DFT results

## AsBiNa2S4 (P1, No. 1)
HSE results
computed least direct gap: 1.66 eV

## lead antimonide (PbSb) (P63/mmc, No. 194)
LDA results
net moment: 0.00 μB per atom

## In3Li2NaS3Se3 (I212121, No. 24)
r²SCAN+rVV10 results
energy of formation: -1.04 eV per atom

## calcium aluminum oxide (Ca2Al3O6) (I-43m, No. 217)
r²SCAN results
energy of formation: -3.16 eV per atom

## cadmium phosphide (CdP2) (Pna21, No. 33)
r²SCANh results
remark: without LO-TO splitting
top optical phonon: 474 cm⁻¹
experiment: CdP2 (P43212): highest zone-centre phonon 465.7 cm⁻¹ (single crystal, infrared reflectance)

## LaNdRhIrO6 (P21), (10-2) surface
r²SCAN results
surface energy: 1.78 J/m²

## potassium tin oxide (K2Sn2O3) (R32, No. 155)
HSE results
computed band gap: 1.67 eV

## Cs4CdTe3 (P213)
HSE results
computed band gap: 2.81 eV